Formula	Space group	Case	Method	Remark	Result	observed
Cs4TlF5	I4, no. 79	-	r²SCAN	-	mass density 5.301 g/cm^3; avg. NN distance rNN 2.783 Å; cell parameter a 9.287 Å; lattice parameter c 6.036 Å; average of the 6 shortest interatomic distances from the Cs site 3.000 Å	-
Mg3Zn2S3Se2	R3m, no. 160	-	r²SCAN	-	lowest q = 0 optical phonon frequency ν_opt (minus sign if imaginary) 35.19 cm⁻¹; mean electronic dielectric constant ε∞ 4.687; isotropically averaged refractive index n(λ → ∞) 2.165	-
Al4PBiSb2	P-4m2	-	r2SCAN0	-	theoretical minimum vertical band gap 1.906 eV	-
CuGeF6	P-1	-1.5% biaxial strain in the (001) plane, other dimensions held	PBEsol+DMFT	-	maximum long-time d-shell magnetic moment in the paramagnetic phase 0.971 Bohr magnetons; largest instantaneous d-shell moment m_inst 0.987 Bohr magnetons	-
SrCaTi2N4	P4mm	-	r2SCAN+D3(BJ)-ATM	doubtful	mean electronic dielectric constant ε∞ 7.370; isotropically averaged refractive index n(λ → ∞) 2.715	-
BaCd4La	F-43m	on the lattice of BaMg4La	r²SCAN	-	room-temperature resistivity 67.5 micro-ohm cm	-
Ti5HfSb2	P-4m2	-	PET-OMat-S (machine-learned potential)	-	lowest q = 0 optical phonon frequency ν_opt (minus sign if imaginary) 84.22 cm⁻¹	-
Ru2AgGa4	I4/mmm, no. 139	-	PBEsol	-	atomic volume 15.5 Å^3/atom	-
ZrTaSi	P4/nmm, no. 129	-	r²SCAN	-	E_form -0.76 eV atom⁻¹	-
rock-salt SrO	-	+2.4% shear strain between [001] and [110]	GLLB-SC	-	theoretical minimum vertical band gap 6.964 eV	SrO (Fm-3m): smallest direct gap 5.79 eV (at X, at an unstated temperature, by optical measurements, on a single crystal)
L12 TiIr3	-	+2% biaxial strain in the (111) plane, other dimensions held	WC	-	theoretical energy gap 0.00 eV	-
γ′-Ni3Al	Pm-3m, no. 221	-0.8% biaxial strain in the (001) plane	PBEsol	-	magnetization M 0.17 Bohr magnetons per atom	unstrained Ni3Al (Pm-3m): net moment 0.0563 μB/atom (at a low temperature)
CaCd3Al	I4mm	at 2 GPa	HSE06	-	near-Fermi-level density of states (DOS, window half-width ≈ 0.2 eV) 0.385 states/eV per atom	-
La2Mn2O3Se2	I4/mmm, no. 139	-	PBEsol	-	atomic volume 17.1 Å^3/atom	-
CrTiSi3C5	P3m1, no. 156	-1% biaxial strain in the (0001) plane	r2SCANh	-	atomic volume 10.9 Å^3/atom	-
ordered PtI0.5Br1.5	P1, no. 1	-	r²SCAN	-	maximum distance from I to its first-shell neighbors 2.618 Å	-
Ba3PtO4	I4/mmm, no. 139	-	HSE06	-	atomic volume 18.1 Å^3/atom	-
ScTiIn	Cmcm, no. 63	-	HISS	-	near-Fermi-level density of states (DOS, window half-width ≈ 0.4 eV) 0.152 states/eV per atom; electron spin polarization in an energy window around EF 25.58 %; highest spin magnetic moment among all atomic sites 1.683 Bohr magnetons	-
Sc6CuAuIn4	I4/mmm	-1.5% biaxial strain in the (001) plane	PBEsol	-	atomic volume 20.2 Å^3/atom	-
Mg2LuAg	F-43m, no. 216	-	MS0	-	near-Fermi-level density of states (DOS, window half-width ≈ 0.2 eV) 0.586 states/eV per atom; avg. Fermi velocity vF 5.155 10⁵ m/s	-
ordered ZrSe1.5Te0.5	P3m1, no. 156	-	r2SCAN+D3(BJ)	-	E_form -1.44 eV atom⁻¹	-
GeSe2	C2221, no. 20	-	PBEsol	-	atomic volume 29.7 Å^3/atom	-
ordered Ta0.5Nb0.5Pt	C2/m, no. 12	-	r²SCAN	without LO-TO splitting	top zone-centre optical mode 223 cm⁻¹	-
Ni3SnN	Pm-3m, no. 221	-1.5% biaxial strain in the (111) plane	r²SCAN	-	lowest q = 0 optical phonon frequency ν_opt (minus sign if imaginary) -62.48 cm⁻¹	-